Simulation summary

crystal	space group	system	method	remark	result	observed
anatase O$_{2}$Ti	-	-	vdW-DF-cx	-	V/N 11 Å³ per atom	volume = 11.36 Å³/atom (diffraction)
Ge$_{2}$PdPt	Pmn2$_{1}$, No. 31	+0.75% (001) biaxial strain	HLE17	-	density of states N(E) averaged over approximately E$_{F}$ ± 0.2 eV 0.283 states/eV per atom	-
HNSr$_{2}$	Fd$\bar{3}$m, No. 227	-	DFT (PBEsol)	-	ΔH$_{f}$ -0.7 eV atom⁻¹	-
Hg3Sn3S2Te4	P4mm	-	DFT (PBEsol)	-	ΔH$_{f}$ -0.2 eV atom⁻¹	-
CO	Pnma, No. 62	-	MACE-MPA-0+D3(BJ) (machine-learned potential)	doubtful: it relaxed to a cell whose proportions differ from the given one's by over 8%	V/N 26 Å³ per atom	-
Au7In2Ga2	C2/m	-	PET-OMAD-S (machine-learned potential)	-	ΔH$_{f}$ -0.1 eV atom⁻¹	-
Au2NiSn	P4/mmm	-	hybrid DFT (HSE06)	-	V/N 17 Å³ per atom	-
Pb$_{4}$STe$_{3}$	P4/mmm, No. 123	under uniaxial strain of +1% in the [001] direction	DFT (r2SCAN)	-	strain energy per atom 1.131 meV atom⁻¹; axial stress under uniaxial loading (tensile positive) 1.098 GPa	-
GeO$_{6}$ScTa	P4$_{2}$nm, No. 102	-	DFT (PBEsol)	-	static dielectric constant κ 25	-
Ga$_{2}$Mo$_{3}$Ru$_{3}$	R3m, No. 160	+1% (0001) biaxial strain	DFT (r2SCAN)	-	density of states N(E) averaged over approximately E$_{F}$ ± 0.2 eV 0.339 states/eV per atom; strain energy per atom 3.743 meV atom⁻¹; mean biaxial stress (tension positive) 4.121 GPa	-
FeInRuTa	F$\bar{4}$3m, No. 216	using the TaRuFeAl cell parameters	r²SCAN+rVV10	-	maximum spin magnetic moment on a single atom 0.000 μB	-
HgSiCl6	R-3	-	GLLB-SC	-	electron effective mass 0.59 m_e	-
Ba2SrY3Ag3Al3	Imm2	-	HSE12	-	density of states N(E) averaged over approximately E$_{F}$ ± 0.4 eV 0.535 states/eV per atom	-
Co$_{5}$CuP	P4/mmm, No. 123	-	PBEsol+SOC	-	density of states N(E) averaged over approximately E$_{F}$ ± 0.2 eV 1.433 states/eV per atom; maximum spin magnetic moment on a single atom 1.716 μB; largest orbital moment magnitude on any atom 0.081 μB	-
Rb3KCd2Pb2	Pm	-	DFT (r2SCAN)	doubtful: the gap is so narrow that the bands may be inverted	hole eff. mass (directional harmonic avg.) 0.800 m_e	-
Ge$_{2}$N$_{2}$SSc$_{8}$Se$_{3}$	C2/m, No. 12	-	BEEF-vdW	-	V/N 18 Å³ per atom	-